compound; system; lab value; theory; cell volume per atom [Å^3/atom]
cubic Rb2S; ε_biax = -1% in the (001) plane; unstrained Rb2S (Fm-3m): volume = 37.31 Å³/atom (diffraction); r2SCAN; 38.7